vdW-DF3-opt2 predicts that Nb₃WTa₂ (space group Amm2, #38) (remark: doubtful: it includes the strain energy of another functional's geometry) has an energy of formation of -0.02 eV/atom.
SevenNet-l3i5 (machine-learned potential) gives PtSb₂ (space group Fm-3m, #225) an energy of formation of -0.25 eV/atom. In the lab, PtSb2 (Pa-3) shows a formation enthalpy of -161 kJ/mol (at 298 K, by direct synthesis calorimetry).
SG4 gives GaPd₂Mg (space group Cmcm, #63) an energy of formation of -0.71 eV/atom.
PET-OMAD-S (machine-learned potential) gives AlZr₂Mg (space group P4/mmm, #123) an energy of formation of -0.22 eV/atom.